Calculated properties

r²SCAN predicts that orthorhombic O3 Pb1 Tc1 in Imma, No. 74 has a volume of 13 Å³/atom.

Measurements on Cr1 O4 Ta1 (alloy, P42/mnm) find a shear modulus of 107 GPa and a Young's modulus of 268 GPa. r²SCAN+U predicts that tetragonal Cr1 O4 Ta1 in I41md, No. 109 has a shear modulus of 115 GPa and a Young's modulus of 296 GPa.

HSE gives hexagonal Pd1 Xe35 in P-6m2, No. 187 a calculated band gap of 2.5 eV.

r²SCAN+rVV10 predicts that tetragonal Au2 S4 Si1 Zn1 in P-42c, No. 112 has a volume of 27 Å³/atom.